At the r2SCAN meta-GGA level, Hf2Ti2PdCu (Cmmm) (-1.2% biaxial strain in the (001) plane) shows a D(E) averaged from about 0.2 eV below to about 0.2 eV above E_F of 0.610 states/eV per atom, a strain-induced change in total energy of 2.971 meV atom⁻¹ and an average of the two in-plane principal stresses (tension taken as positive) of -2.138 GPa.
At the MVS level, Co2CrGe Heusler alloy (ε_biax = -4.5% in the (110) plane, all other strains zero) shows a D(E) averaged from about 0.2 eV below to about 0.2 eV above E_F of 0.506 states/eV per atom, a mean Fermi velocity ⟨v_F⟩ of 1.950 10⁵ m/s, a degree of spin polarisation around E_F of 92.23 % and a largest local spin magnetic moment μ_spin of 2.227 μB.
According to rSCAN, Mg4Pd3In (P4/mmm) (-2.4% uniaxial strain along [001]) has a D(E) averaged from about 0.2 eV below to about 0.2 eV above E_F of 0.323 states/eV per atom.
At the r2SCAN meta-GGA level, YAu4Ga (Cmmm) shows a D(E) averaged from about 0.2 eV below to about 0.2 eV above E_F of 0.441 states/eV per atom, a shear modulus (VRH average) of 29.21 GPa, an E_Hill of 81.30 GPa, a ν (Hill average) of 0.392, an isotropic aggregate V_P of 3.501 km s⁻¹ and an isotropic aggregate V_S of 1.477 km s⁻¹.
According to r2SCAN meta-GGA, Fe2TiB4 (Immm) (remark: doubtful) has a D(E) averaged from about 0.2 eV below to about 0.2 eV above E_F of 0.501 states/eV per atom.
According to WC, TiZr2Si2 (P4/mbm) has a D(E) averaged from about 0.2 eV below to about 0.2 eV above E_F of 1.008 states/eV per atom.
According to MS-PBEl, D019 SnFe3 (P6_3/mmc) has a D(E) averaged from about 0.2 eV below to about 0.2 eV above E_F of 0.626 states/eV per atom, a degree of spin polarisation around E_F of -25.52 % and a largest local spin magnetic moment μ_spin of 2.568 μB. Measurements on it find an ordered moment of 2.2 μB (for Fe, saturation magnetisation).
According to r2SCAN+rVV10, MoSe2 (R-3m) (with the lattice vectors of SnSe2) (remark: doubtful: the cell isn't fully relaxed) has a D(E) averaged from about 0.2 eV below to about 0.2 eV above E_F of 0.794 states/eV per atom, a degree of spin polarisation around E_F of 98.74 % and a largest local spin magnetic moment μ_spin of 2.073 μB.
At the DFT (PBEsol) level, PtCo2Fe5 (R3m) shows a D(E) averaged from about 0.2 eV below to about 0.2 eV above E_F of 0.893 states/eV per atom, a degree of spin polarisation around E_F of -58.74 % and a largest local spin magnetic moment μ_spin of 2.742 μB.
According to optB86b-vdW, Ba2Pd6GaAs (R-3m) has a D(E) averaged from about 0.2 eV below to about 0.2 eV above E_F of 0.330 states/eV per atom.
At the r2SCAN meta-GGA level, AuCr3 (Pm-3n) (with the lattice vectors of V3Au) shows a D(E) averaged from about 0.2 eV below to about 0.2 eV above E_F of 0.510 states/eV per atom, a shear modulus (VRH average) of 94.48 GPa, an E_Hill of 236.5 GPa, an elastic stiffness c11 of 344.8 GPa, an elastic stiffness c12 of 65.61 GPa and an elastic stiffness c44 of 72.41 GPa.
According to MS-PBEl, CaAs (Fm-3m) has a D(E) averaged from about 0.2 eV below to about 0.2 eV above E_F of 1.666 states/eV per atom, a mean Fermi velocity ⟨v_F⟩ of 2.689 10⁵ m/s and an E − E(P-62m) of 402.2 meV atom⁻¹.
According to r2SCAN meta-GGA, Ga2IrFeLa (I-4m2) (with the lattice vectors of LaFeIrSi2) has a D(E) averaged from about 0.2 eV below to about 0.2 eV above E_F of 0.650 states/eV per atom, a degree of spin polarisation around E_F of -6.08 % and a largest local spin magnetic moment μ_spin of 2.631 μB.
At the WC level, NiAs-type BeTe (P63/mmc) shows a D(E) averaged from about 0.2 eV below to about 0.2 eV above E_F of 0.167 states/eV per atom and a mean Fermi velocity ⟨v_F⟩ of 5.559 10⁵ m/s.
At the r2SCAN+D4+SOC level, Ba2Mg6In (P-3m1) shows a D(E) averaged from about 0.2 eV below to about 0.2 eV above E_F of 0.555 states/eV per atom.
At the HSE06 hybrid DFT level, V2NbZrGe2 (P4mm) shows a D(E) averaged from about 0.2 eV below to about 0.2 eV above E_F of 0.283 states/eV per atom.
According to rSCAN, fluorite-type PbO2 (pressure: 4.5 GPa) has a D(E) averaged from about 0.2 eV below to about 0.2 eV above E_F of 0.222 states/eV per atom and a mean Fermi velocity ⟨v_F⟩ of 2.166 10⁵ m/s.
At the PBEsol+SOC level, AlNiCoNb (F-43m) (-0.5% (001) biaxial strain) shows a D(E) averaged from about 0.2 eV below to about 0.2 eV above E_F of 1.010 states/eV per atom, a largest local spin magnetic moment μ_spin of 0.453 μB and a largest magnitude of the atomic orbital moment μ_L of 0.023 μB.
According to optB86b-vdW, PtSe (R-3m) has a D(E) averaged from about 0.2 eV below to about 0.2 eV above E_F of 0.549 states/eV per atom and a mean Fermi velocity ⟨v_F⟩ of 6.447 10⁵ m/s.
According to rSCAN, TaNbC2 (P-3m1) (at 12 GPa) (remark: doubtful) has a D(E) averaged from about 0.2 eV below to about 0.2 eV above E_F of 0.445 states/eV per atom.
According to HSE06 hybrid DFT, Ti2ZrN3 (I4/mmm) (-0.75% [110] uniaxial strain) has a D(E) averaged from about 0.2 eV below to about 0.2 eV above E_F of 0.284 states/eV per atom.
According to DFT-LDA, AlInPSb (P3m1) has a D(E) averaged from about 0.2 eV below to about 0.2 eV above E_F of 0.083 states/eV per atom.
At the DFT (PBEsol) level, TaCo3 (P63/mmc) shows a D(E) averaged from about 0.2 eV below to about 0.2 eV above E_F of 0.945 states/eV per atom and an E − E(R-3m) of 7.07 meV atom⁻¹.
According to TM, Ti3Se4 (C2/m) (at 6 GPa) has a D(E) averaged from about 0.2 eV below to about 0.2 eV above E_F of 0.668 states/eV per atom, a degree of spin polarisation around E_F of 2.94 % and a largest local spin magnetic moment μ_spin of 0.113 μB.
According to N12, ZrNb4C4 (I4/m) has a D(E) averaged from about 0.2 eV below to about 0.2 eV above E_F of 0.454 states/eV per atom.
According to r2SCAN meta-GGA, In4NP2Sb (Pm) has a D(E) averaged from about 0.2 eV below to about 0.2 eV above E_F of 0.156 states/eV per atom.
According to r2SCAN+SOC, Mo6Ti (Fmmm) has a D(E) averaged from about 0.2 eV below to about 0.2 eV above E_F of 0.669 states/eV per atom.
At the DFT (PBEsol) level, CuAgTa (P4/nmm) shows a D(E) averaged from about 0.2 eV below to about 0.2 eV above E_F of 0.435 states/eV per atom.
According to vdW-DF3-opt2, GaCdAg6 (P4/mmm) (with the lattice vectors of Ag6ZnGa) has a D(E) averaged from about 0.2 eV below to about 0.2 eV above E_F of 0.311 states/eV per atom.
At the SCAN level, AlCu2Nb (Fm-3m) shows a D(E) averaged from about 0.2 eV below to about 0.2 eV above E_F of 0.639 states/eV per atom and a mean Fermi velocity ⟨v_F⟩ of 3.272 10⁵ m/s.
According to MGGAC, InPt6Ni (P4/mmm) (-1% (100) biaxial strain) has a D(E) averaged from about 0.2 eV below to about 0.2 eV above E_F of 1.146 states/eV per atom.
At the r2SCAN+rVV10 level, BaAlTe2F (P4/mmm) (on the lattice of BaScTe2F) shows a D(E) averaged from about 0.2 eV below to about 0.2 eV above E_F of 0.262 states/eV per atom.